Nb5Se4 in I4/m was studied in r²SCAN+rVV10, where its calculated density equals 7.69 g cm⁻³, its decomposition energy (negative if stable) equals 1 meV per atom, its cohesive energy (E_coh) equals 5.78 eV atom⁻¹ and its DOS at the Fermi level equals 0.53 per eV per atom.
CaGeTe2 in R-3m was studied in r²SCAN+rVV10, where its calculated density equals 5.19 g cm⁻³, its decomposition energy (negative if stable) equals 101 meV per atom and its cohesive energy (E_coh) equals 3.72 eV atom⁻¹.
SrIn2As2(110) surface in P2/m was studied in r²SCAN, where its surface energy σ equals 0.61 J m-2.
Within r²SCAN, BaNi8P4 in I4/m is found to have a shear elastic modulus of 68 GPa and a modulus of elasticity in tension of 177 GPa.
Ba4Ir3O10 in Cmce was studied in Meep, on r²SCAN, where its ER of the wire-grid polarizer (WGP) at 248 nm equals 16.3 dB and its wire grid polarizer transmission (248 nm) equals 58 %.
Within r²SCAN, Mn2Co3Si(100) surface in Cmmm is found to have a WF of 4.53 eV.
Na4GaAl2Si3O12Cl in Cc was studied in r²SCAN, where its cutoff MFP giving half of the total lattice thermal conductivity at 300 K by the BTE with the r2SCAN meta-GGA equals 82.8 nm and its four-phonon contribution to the total scattering rate of heat-carrying phonons at 300 K (BTE, r2SCAN) equals 15.7 %.
Within r²SCAN+U, CsMnVF6 in Imma is found to have an atomic volume of 16.6 A^3/atom.
Within the Boltzmann equation for a metal (on r²SCAN's electron-phonon coupling, with PBEsol's spin-orbit correction), Hf4TiC5 in R-3m (spin-orbit: if heavy) is found to have a ρph(300 K) from r2SCAN with any SOC correction of 16.22 μΩ·cm, a ρph(300 K) along the best-conducting direction (r2SCAN, SOC-corrected where applicable) of 15.98 μΩ·cm, a r2SCAN electrical resistivity anisotropy ratio (max/min, including any SOC correction) of 1.05, an electron MFP at 300 K (r²SCAN, incl. SOC correction if any) of 21.2 nm, an electron momentum relaxation time at 300 K (Drude model) of 25.66 fs and a ρ(300 K) for 8 nm × 8 nm wire (r2SCAN, SOC-corrected where applicable) of 55.5 μΩ·cm.
Tb2(CN2)3 in C2/m was studied in BSE on r²SCAN, where its X-ray linear dichroism (XLD) at the nitrogen K edge equals 4.52 Mb and its BSE depth of the lowest-energy N K-edge XAS peak below the CBM equals 0.8 eV.
Hg4In5Te in C2/m was studied in r²SCAN, where its atomic volume equals 27.8 A^3/atom.
Within r²SCAN+DMFT at 600 K with no U on the anions, Sr2RhO4 in I4/mmm is found to have an optical spectral weight ratio SW_DMFT/SW_band (0.5 eV cutoff) of 69 %, a light transmittance τv (10 nm film, DMFT) of 70.2 %, an α_sol (flat metal surface, DMFT) of 77 %, an α(633 nm) from DMFT of 13.7 per μm, a reflectivity at 633 nm (DMFT) of 18 % and a computed paramagnetic-state gap in the dynamical mean-field theory calculation of optical properties of 0.0 eV.
HgCd2S3 in Cc was studied in AMSET without the carriers' screening of phonons (r²SCAN's bands fitted to HSE06's, with spin-orbit coupling), where its μh (AMSET, 300 K) equals 16 cm²/(V s), its p-type PF_max (AMSET, 300 K) equals 9.2 μW/(cm K²), its p-type Seebeck coefficient S (10¹⁹ cm⁻³, 300 K, AMSET) equals 383 μV/K, its p-type zT_max at 300 K for an assumed κ_lat equals 0.22, its μh (AMSET, 300 K, second-best axis) equals 15 cm²/(V s) and its hole POP scattering rate at 300 K (undoped crystal) equals 126.1 per ps.
Within r²SCAN, Mg3Cu4Al2 in C2/m is found to have a formation energy of -0.23 eV atom⁻¹.
Y2ZrO5 in C2/m was studied in HSE06, where its computed band-gap energy equals 5.20 eV.
Within r²SCAN, GaNb3N4 in Pm-3m is found to have a formation energy of -0.72 eV atom⁻¹.
Within r²SCAN, with independent particles, SrIrIn5 in P4/mmm is found to have an optical constant k of the film at 193 nm of 1.88 and a thin-film refractive index (n) at λ = 193 nm of 1.11.
MgHg4S5 in I-4m2 was studied in Boltzmann equation in the hybrid HSE06, where its coherence fraction κC/κL at 300 K (HSE06, BTE) equals 9.74 %, its max-to-min anisotropy ratio of the phonon thermal conductivity at 300 K from HSE06 BTE calculations equals 1.46, its lowest principal lattice thermal conductivity (LTC) at 300 K from an HSE06 phonon BTE calculation equals 1.27 W m-1 K-1, its mean phonon Γ/ω (HSE06, 300 K) equals 5.6 % and its average lattice thermal conductivity at 300 K from the Boltzmann transport equation (HSE06) equals 1.66 W m-1 K-1.
Within HSE06, KAlSiO4 in P31c is found to have a formation energy of -2.90 eV atom⁻¹. Experimentally, KAlSiO4 (kaliophilite) has a formation enthalpy of -2050 kJ/mol, or -3.04 eV/atom (single crystal, 298 K).
Ti6CN2 in P42/mnm was studied in r²SCAN, where its ρ(300 K) for 8 nm × 8 nm wire (r2SCAN, SOC-corrected where applicable) equals 29.5 μΩ·cm, its electron Drude lifetime τD at T = 300 K from r2SCAN, with spin–orbit correction if any equals 14.6 fs, its r2SCAN Ziman electron-phonon resistivity at 77 K, SOC-corrected where applicable equals 2.00 μΩ·cm, its ωp (r2SCAN + SOC correction, if any) equals 3.40 eV, its r2SCAN phonon-limited temperature coefficient of resistivity α at 300 K with any correction for spin-orbit coupling equals 0.440 % per K and its r2SCAN electrical resistivity anisotropy ratio (max/min, including any SOC correction) equals 1.84.
Nd3ZnO in I4/mcm (no spin) was studied in r²SCAN, where its calculated density equals 7.26 g cm⁻³ and its DOS at the Fermi level equals 0.708 per eV per atom.
Within DD-RSH-CAM with spin-orbit coupling, LaAsO4 in I41/a is found to have a computed band-gap energy of 8.05 eV.
Within r²SCAN, Cu6Ag(107) surface in Immm is found to have a surface energy σ of 1.51 J m-2.
SrGa2As2 in P2/m (temperature: 300, bands: hse06, carriers: electrons, doping: 18) was studied in AMSET without the carriers' screening of phonons (r²SCAN's bands fitted to HSE06's, with spin-orbit coupling), where its n-type carrier mobility at 300 K computed with AMSET equals 651 cm²/(V s), its AMSET-calculated n-type mobility at 300 K along the axis with the second-highest mobility equals 675 cm²/(V s), its POP share of the total electron scattering rate at 300 K (pure crystal) equals 97 %, its electron POP scattering rate at 300 K (undoped crystal) equals 17.0 per ps, its electron mobility at n = 10¹⁸ cm⁻³ and 300 K (AMSET) equals 488 cm²/(V s) and its n-type electrical conductivity σ (n = 10¹⁸ cm⁻³, T = 300 K, AMSET) equals 78 S/cm.
Within r²SCAN, Sc4Te3(010) surface in Cmmm is found to have a surface energy σ of 0.20 J m-2.
Hf2NbC3 in P-3m1 was studied in the bands' velocities (r²SCAN, with PBEsol's spin-orbit correction), where its ωp (r2SCAN + SOC correction, if any) equals 4.78 eV.
Nd2CoS in Cmcm was studied in r²SCAN, where its calculated density equals 6.53 g cm⁻³, its decomposition energy (negative if stable) equals 19 meV per atom and its DOS at the Fermi level equals 0.32 per eV per atom.
Mg2Cd3Se5 in Cmc21 (temperature: 300) was studied in r²SCAN+rVV10, where its largest eigenvalue of κ_lat (r2SCAN, phonon BTE, T = 300 K) equals 3.89 W m-1 K-1, its mean κ_lat at 300 K with no phonon–isotope scattering (r2SCAN phonon BTE) equals 3.22 W m-1 K-1, its four-phonon contribution to the total scattering rate of heat-carrying phonons at 300 K (BTE, r2SCAN) equals 19.3 %, its cutoff MFP giving half of the total lattice thermal conductivity at 300 K by the BTE with the r2SCAN meta-GGA equals 106.5 nm, its phononic thermal conductivity κph parallel to the crystallographic a axis at 300 K from the BTE at the r2SCAN level equals 2.76 W m-1 K-1 and its κ_lat,b (300 K, BTE, r2SCAN) equals 2.84 W m-1 K-1.
Within HSE06, Ba2OTe in P4/nmm is found to have a computed direct band gap of 2.61 eV and a computed band gap with SOC of 2.37 eV. As measured, it has an optical gap of 2.93 eV (for light polarised perpendicular to c, at an unstated temperature, by optical absorption, on a thin flake of a single crystal) and a band gap of 2.93 eV (single crystal, optical absorption edge).
thortveitite-type calcium pyroarsenate was studied in r²SCAN+rVV10, where its shear elastic modulus equals 38 GPa and its modulus of elasticity in tension equals 101 GPa.
Within the Boltzmann equation for a metal (r²SCAN, scaled by Ziman's formula, with PBEsol's spin-orbit correction), Hf4ZnC2N in R-3m is found to have a r2SCAN Ziman electron-phonon resistivity at 77 K, SOC-corrected where applicable of 4.00 μΩ·cm.
Within HSE06, In3AlP4 in P-43m is found to have a computed band-gap energy of 2.01 eV. Measurements on In3AlP4 (alloy, P63mc) find a band gap of 2.05 eV (nanostructure, 300 K, cathodoluminescence).